Computed values

Task: estimate the r²SCAN result for Ta$_2$O$_3$Br$_4$ in I4$_1$32.
Answer: calculated min. direct gap 2.92 eV

Task: estimate the HSE06 result for YRbS$_2$ in P4/nmm.
Answer: calculated min. direct gap 1.23 eV

Q: What does HSE06 give for NaAg(NO$_2$)$_2$ (sodium silver nitrite) in Cm?
A: The calculated min. direct gap is 3.48 eV.

Q: What does HSE06 give for CuAgBaTe$_2$ in P3m1?
A: The calculated min. direct gap is 1.77 eV.

In the lab, TiO2 (anatase, I41/amd) shows a smallest direct gap of 3.5 eV.
Q: What does HSE06 give for TiO2 in I4/mmm?
A: The calculated min. direct gap is 4.97 eV.

Q: What does HSE06 give for Cs$_3$IO$_5$ in Cmcm?
A: The calculated min. direct gap is 3.98 eV.

Task: estimate the HSE06 result for K$_4$Ru$_2$OCl$_{10}$ (tetrapotassium decachloro-μ-oxodiruthenate) in I4/mmm.
Answer: calculated min. direct gap 1.57 eV

Q: What does HSE06 give for Sm$_{30}$O$_{46}$ in C2/m (remark: 4f levels left out)?
A: The calculated min. direct gap is 5.51 eV.

Q: What does HSE06 give for BeCO$_3$ (beryllium carbonate) in P2$_1$?
A: The calculated min. direct gap is 7.12 eV and the ρ is 2.49 g/cm3.

Task: estimate the HSEsol result for AgNaC$_2$ in P4/mmm.
Answer: calculated min. direct gap 2.60 eV, ρ 3.51 g/cm3 and E$_{compound}$ − E$_{competing}$ phases 494 meV atom⁻¹

Q: What does r²SCAN give for CuLi$_3$K$_2$S$_3$ in Imm2?
A: The calculated min. direct gap is 2.04 eV.

Task: estimate the HSE06 result for LaOF (lanthanum oxide fluoride) in F$\bar{4}$3m.
Answer: calculated min. direct gap 6.72 eV

Measurements on MgSiN2 (Pna21) find a smallest direct gap of 6.35 eV (film, optical transmittance).
Q: What does HSE06 give for orthorhombic MgSiN2 in Pna21?
A: The calculated min. direct gap is 5.98 eV.

Q: What does HSE06 give for CuNa$_2$RbSe$_2$ in I4/mmm?
A: The calculated min. direct gap is 3.19 eV.

Task: estimate the HSE06 result for K3VO4 in Pmn21.
Answer: calculated min. direct gap 5.55 eV

Measurements on Li2Se (fluorite, Fm-3m) find a density of 2.83 g/cm³ (X-ray).
Task: estimate the HSE06 result for Li2Se in Pnma.
Answer: calculated min. direct gap 4.14 eV, ρ 3.10 g/cm3 and E$_{compound}$ − E$_{competing}$ phases 52 meV atom⁻¹